DFT results

When face-centered cubic Ta is calculated with LDA, the D(E) averaged from about 0.2 eV below to about 0.2 eV above E$_{F}$ is 1.194 states/eV per atom and the Fermi-surface average of v$_{F}$ is 5.885 10⁵ m/s.
We ran PET-OMat-S (machine-learned potential) on RbGeBrI$_{2}$ [Cm] (+1.2% strain applied along the [001] axis) (remark: without LO-TO splitting) and found that its ω$_{max}$(Γ) is 184 cm-1.
We ran PBEsol on MoRuCN [P$\bar{6}$m2] (under 4 GPa) and found that its cell length a is 2.854 Å, its c-axis length is 11.06 Å, its volumetric mass density is 9.489 g cm⁻³, its average distance from each atom to its closest neighbor is 2.125 Å, its smallest first-neighbour distance of nitrogen is 2.111 Å and its maximum distance from N to its first-shell neighbors is 2.202 Å.
We ran PBE on FeGe$_{2}$ [Fmmm] (ε$_{biax}$ = -2% in the (110) plane) and found that its net magnetization is 0.00 μB/atom.
We ran LDA on D022 TaAl3 [I4/mmm] (+2% uniaxial strain along [001]) and found that its atomic volume is 15.5 Å^3/atom. In the lab, unstrained TaAl3 (I4/mmm) shows a volume of 15.75 Å³/atom (293 K, diffraction).
We ran PBE+D3 on InN (under 4.5 GPa) and found that its calculated bandgap is 0.00 eV. In experiments on InN (P63mc) at ambient pressure, the band gap is 0.7 eV (photoluminescence).
When GaIn$_{2}$K [F$\bar{4}$3m] is calculated with PBEsol, the G$_{VRH}$ is 2.83 GPa, the aggregate Young's modulus Y (VRH) is 8.25 GPa, the stiffness matrix element C11 is 41.02 GPa, the stiffness matrix element C12 is 26.08 GPa, the stiffness matrix element C44 is 1.28 GPa and the Poisson's ratio (Voigt–Reuss–Hill average) is 0.456.
When simple cubic Sb is calculated with LDA+SOC, the Fermi-surface average of v$_{F}$ is 15.09 10⁵ m/s.